Simulation summary

When Cd2OS (Pnma) is calculated with HSE06, the theoretical maximum gap around the Fermi energy is 1.151 eV and the theoretical E_gap (HOMO-LUMO) is 1.151 eV.
When monoclinic GaTe (C2/m) is calculated with LDA, the theoretical maximum gap around the Fermi energy is 0.866 eV and the theoretical E_gap (HOMO-LUMO) is 0.866 eV. Measurements on it find a band gap of 1.8 eV (layered, 0 K).
When NaTl2MnCl6 (I4/m) is calculated with DD-r2SCANH (remark: doubtful), the theoretical maximum gap around the Fermi energy is 2.419 eV.
We ran GW (G₀W₀@r2SCAN) on a Se-for-Ge substitution in scheelite-type GeO4Zr (site fraction 1/4) and found that its theoretical maximum gap around the Fermi energy is 4.358 eV and its theoretical E_gap (HOMO-LUMO) is 4.358 eV.
When a neutral vacancy on the Te sublattice (site 2 of 2) in ordered ZnS0.4Se0.2Te0.4 (Cm, No. 8) (30-atom host supercell) is calculated with PBEsol, the theoretical maximum gap around the Fermi energy is 1.501 eV and the theoretical E_gap (HOMO-LUMO) is 1.501 eV.
When ordered Cd0.125Hg0.125Zn0.75Te (Cm, No. 8) is calculated with HSE06, the theoretical maximum gap around the Fermi energy is 1.527 eV and the theoretical E_gap (HOMO-LUMO) is 1.527 eV.
We ran HSE06 on a neutral Hf vacancy (site 2 of 2) in a sheet of Hf3TiSe8 (36-atom cell) and found that its theoretical maximum gap around the Fermi energy is 0.740 eV.
When an Ir-for-Pd substitution in PbPdTh (F-43m, No. 216) (site fraction 1/8) is calculated with HSE06, the theoretical maximum gap around the Fermi energy is 0.396 eV and the theoretical E_gap (HOMO-LUMO) is 0.000 eV.
When Br2ClIn (P1, No. 1) is calculated with LDA, the theoretical maximum gap around the Fermi energy is 2.477 eV and the theoretical E_gap (HOMO-LUMO) is 2.477 eV.
When an O-for-N substitution in a sheet of AlB2N3 (dopant: O, 16.7%) is calculated with HISS, the theoretical maximum gap around the Fermi energy is 2.450 eV, the theoretical E_gap (HOMO-LUMO) is 2.190 eV, the total spin magnetic moment of the cell is 1 Bohr magnetons and the maximum local spin moment is 0.117 Bohr magnetons.
We ran r2SCAN on a Te-for-S substitution in O8RbS2Tl (R32, No. 155) (site fraction 1/8) and found that its theoretical maximum gap around the Fermi energy is 2.488 eV and its theoretical E_gap (HOMO-LUMO) is 2.488 eV.
We ran rVV10 on 1T-HfS2 and found that its theoretical maximum gap around the Fermi energy is 0.975 eV and its theoretical E_gap (HOMO-LUMO) is 0.975 eV. In experiments on it, the band gap is 2.06 eV (an indirect gap, at 20 K, by optical transmittance and thermoreflectance, on a single crystal).
When a Sn-for-Si substitution in bridgmanite (MgO3Si) (dopant: Sn, 12.5%) is calculated with GW (G₀W₀@r2SCAN), the theoretical maximum gap around the Fermi energy is 8.026 eV and the theoretical E_gap (HOMO-LUMO) is 8.026 eV. Experimentally, undoped MgO3Si (enstatite, Pbca) has a band gap of 8.8 eV (300 K, normal-incidence specular reflectance).
When F5GaTi (C2/c, No. 15) is calculated with SCAN0, the theoretical maximum gap around the Fermi energy is 3.574 eV and the theoretical E_gap (HOMO-LUMO) is 3.574 eV.
When a Cl-for-S substitution (site 3 of 4) in ordered Hf0.5Zr0.5SSe (P3m1, No. 156) (site fraction 1/12) is calculated with PBEsol0 (remark: doubtful), the theoretical maximum gap around the Fermi energy is 0.829 eV, the total spin magnetic moment of the cell is 0.500 Bohr magnetons and the maximum local spin moment is 0.102 Bohr magnetons.
We ran HISS on a neutral S vacancy (4-fold site) in CsPS3 (Immm) (40-atom cell) and found that its theoretical maximum gap around the Fermi energy is 3.490 eV and its theoretical E_gap (HOMO-LUMO) is 3.490 eV.
When a Si-for-As substitution (site 1 of 2) in ordered In0.4Al0.6P0.2As0.8 (I-4m2, No. 119) (site fraction 1/12) is calculated with HSE06, the theoretical maximum gap around the Fermi energy is 1.506 eV and the theoretical E_gap (HOMO-LUMO) is 0.000 eV.
When a neutral vacancy on the O sublattice (site 1 of 3) in CaFeO5Ta (C2/c, No. 15) (32-atom host supercell) is calculated with HSE06, the theoretical maximum gap around the Fermi energy is 1.408 eV, the theoretical E_gap (HOMO-LUMO) is 0.433 eV, the total spin magnetic moment of the cell is 2 Bohr magnetons and the maximum local spin moment is 4.120 Bohr magnetons.
When a Sc-for-In substitution in chalcopyrite CuInSe2 (I-42d, No. 122) (site fraction 1/8) is calculated with r2SCAN, the theoretical maximum gap around the Fermi energy is 0.292 eV and the theoretical E_gap (HOMO-LUMO) is 0.292 eV. In the lab, undoped CuInSe2 (tetragonal, I-42d) shows a band gap of 1.01 eV (direct).
We ran ωB97X on neutral Te on the Br site in Br2Sr2Te (R-3m, No. 166) (35-atom host supercell) (remark: doubtful) and found that its theoretical maximum gap around the Fermi energy is 5.415 eV.
We ran HSE06+D3(BJ) on 2H beta-GaSe and found that its theoretical maximum gap around the Fermi energy is 1.888 eV and its theoretical E_gap (HOMO-LUMO) is 1.888 eV. Measurements on GaSe (P63/mmc) find a band gap of 2.0 eV.
When BiGeTe3 (P-31m, No. 162) is calculated with r2SCAN+D3(BJ), the theoretical maximum gap around the Fermi energy is 0.714 eV and the theoretical E_gap (HOMO-LUMO) is 0.714 eV.
When a neutral vacancy on the Y sublattice (site 1 of 3) in Se3Y2 (C2/m, No. 12) (30-atom host supercell) is calculated with r2SCAN+D3(BJ)-ATM, the theoretical maximum gap around the Fermi energy is 1.829 eV and the theoretical E_gap (HOMO-LUMO) is 0.000 eV.
When a Ca-for-Sn substitution in Cd2O4Sn (Pbam, No. 55) (site fraction 1/4) is calculated with HSE06, the theoretical maximum gap around the Fermi energy is 1.772 eV and the theoretical E_gap (HOMO-LUMO) is 0.000 eV.
We ran TASK on a K-for-Cs substitution (10-fold site) in Cs3F7Ge (P4/mbm, No. 127) (dopant: K, 16.7%) and found that its theoretical maximum gap around the Fermi energy is 7.422 eV and its theoretical E_gap (HOMO-LUMO) is 7.422 eV.
We ran HSE06+D3 on a Se-for-S substitution in CdI2-type S2Si (dopant: Se, 5.56%) and found that its theoretical maximum gap around the Fermi energy is 2.121 eV and its theoretical E_gap (HOMO-LUMO) is 2.121 eV.
When a Sb-for-S substitution (site 3 of 5) in S5Te2Zn7 (P1, No. 1) (site fraction 1/10) is calculated with HSE06, the theoretical maximum gap around the Fermi energy is 1.718 eV and the theoretical E_gap (HOMO-LUMO) is 0.000 eV.
When a Na-for-Al substitution (4-fold site) in brownmillerite Al2Ca2O5 (site fraction 1/8) is calculated with ωB97X (remark: doubtful: the moment doesn't fit the electron count, so bands are partly filled on this k-mesh), the theoretical maximum gap around the Fermi energy is 3.648 eV, the theoretical E_gap (HOMO-LUMO) is 0.000 eV, the total spin magnetic moment of the cell is 1.5 Bohr magnetons and the maximum local spin moment is 0.568 Bohr magnetons.
When a Be-for-Si substitution in zircon-type O4SiZr (dopant: Be, 25%) is calculated with PBEsol, the theoretical maximum gap around the Fermi energy is 4.344 eV and the theoretical E_gap (HOMO-LUMO) is 0.000 eV. In the lab, undoped O4SiZr (body-centred tetragonal, I41/amd) shows a band gap of 6.5 eV (approximate).
When 2H-Se2W (P63/mmc, No. 194) is calculated with GFN1-xTB (tight binding), the theoretical maximum gap around the Fermi energy is 1.348 eV and the theoretical E_gap (HOMO-LUMO) is 1.348 eV. Measurements on Se2W (P63/mmc) find a band gap of 1.2 eV (layer-type).
We ran r2SCAN on O4SrY2 (Fd-3m, No. 227) and found that its theoretical maximum gap around the Fermi energy is 4.340 eV and its theoretical E_gap (HOMO-LUMO) is 4.340 eV. Measurements on O4SrY2 (Pnma) find a band gap of 6.1 eV (vacuum-ultraviolet reflectance).
We ran HLE17 on a Se-for-S substitution (site 2 of 3) in P2S5 (C2/c, No. 15) (site fraction 1/40) and found that its theoretical maximum gap around the Fermi energy is 1.918 eV and its theoretical E_gap (HOMO-LUMO) is 1.918 eV.